Calculated properties

Formula, Symmetry, System, Functional, Remark, Ionization energy [eV], experiment
Al2AsSb, R3m, "(11-20) surface, 18.7 Å film", WC, -, 4.74, -
ordered Mg₀.₇₅Zn₀.₂₅O(010) surface, C2/m, 4.5 Å thick layer, PBE+D3(BJ), -, 4.21, -
α-PbO2-type SnO₂(001) surface, Pbcn, 7.9 Å thick layer, HSE06@PBE, -, 8.53, SnO2 (P42/mnm): ionisation energy 7.9 eV
Sb₂S₃, C2/m, "two-dimensional structure, 2 ML", PBE+D3(BJ), -, 5.85, -
ordered AlP₀.₇₅As₀.₂₅(112̄0) surface, R3m, 7.9 Å thick layer, PBE+D3(BJ), -, 5.63, -
ordered In₀.₅Ga₀.₅Se, R3m, "two-dimensional structure, 4 ML", PBE+D3(BJ), doubtful, 4.96, -
ordered Sn₀.₅Si₀.₅O₂(100) surface, Pmn2₁, 9.0 Å thick layer, HSE06@PBE, -, 7.73, -
LuTaO₄(001) surface, P2/c, 5.2 Å thick layer, PBE, -, 6.73, -
CsCdBr₃(101̄0) surface, P6₃/mmc, 19.8 Å thick layer, PBE, -, 5.84, -
geikielite (MgTiO3), R-3, "(0001) surface, 18.5 Å film", PBEsol, -, 5.94, -
GaAlO₃(0001) surface, R3̄, 4.5 Å thick layer, PBE, -, 5.86, -
Sn₂GeSSe₅, -, two-dimensional structure, PBEsol, doubtful, 5.93, -
Na3As-type Na₃Sb(101̄1) surface, -, 8.3 Å thick layer, RPBE, -, 2.69, "Na3Sb (P63/mmc): ionisation energy 3.1 eV (film, photoelectric threshold energy, photoemission threshold)"
H₄SnN₂F₂, C2/m, "two-dimensional structure, 2 ML", LDA, -, 6.13, -
RbCuTe(100) surface, P4/nmm, 7.1 Å thick layer, PBEsol, -, 3.07, -
PbSnTe₂(110) surface, P4/mmm, 9.7 Å thick layer, RPBE, -, 4.06, -
ZnO(112̄0) surface, -, 9.9 Å thick layer, PBE, -, 6.10, "ZnO (P63mc): ionisation energy 7.7 eV (hole-blocking layer, quoted as HOMO level)"
wurtzite HgTe(101̄0) surface, -, 16.0 Å thick layer, r²SCAN+D4, -, 5.00, HgTe (F-43m): ionisation energy 5.5 eV (photoelectric threshold)
NaGeN, P63mc, "(11-20) surface, 4.7 Å film", PBE+D3, -, 3.06, -
La₃LuO₆(010) surface, Cm, 3.8 Å thick layer, HSE06, -, 5.00, -
orthorhombic CsPbBr₃(010) surface, Pnma, 6.8 Å thick layer, LDA, -, 5.78, CsPbBr3 (Pnma): ionisation energy 5.8 eV (film)
PtZnO₂, P4/nmm, "two-dimensional structure, 2 ML", PBE, -, 5.73, -
4H-SnS₂, -, "two-dimensional structure, layer count 1", PBE+D3(BJ), -, 6.75, "SnS2 (P-3m1): ionisation energy 6.44 eV (single crystal, 300 K, slight surface contamination, possible band bending, XPS)"
HfSiC₂(112̄0) surface, R3m, 8.3 Å thick layer, RPBE, -, 3.63, -
ordered Ge₀.₅Si₀.₅O₂(010) surface, Cmmm, 9.2 Å thick layer, PBEsol, -, 7.56, -
ordered Hf₀.₅Zr₀.₅O₂(100) surface, Pmmn, 5.3 Å thick layer, PBE0@PBE, -, 6.05, -
Bi₂Te₂Se, R3̄m, "two-dimensional structure, 3 ML", HSE06@PBE, -, 5.13, -
monoclinic Ga₂O₃(001) surface, -, 11.3 Å thick layer, PBEsol, -, 6.83, -
InGaAlBSb4, Cm, "(010) surface, 4.3 Å film", LDA, -, 5.24, -
ordered AlP₀.₅Sb₀.₅(010) surface, Cm, 4.1 Å thick layer, PBE, -, 5.46, -
rutile GeO2, P42/mnm, "(100) surface, 11.2 Å film", PBE+D3(BJ), -, 8.05, -
ordered GaSe₀.₆₂₅S₀.₃₇₅, Cm, "two-dimensional structure, 2 ML", HSE06@PBE, doubtful, 6.09, -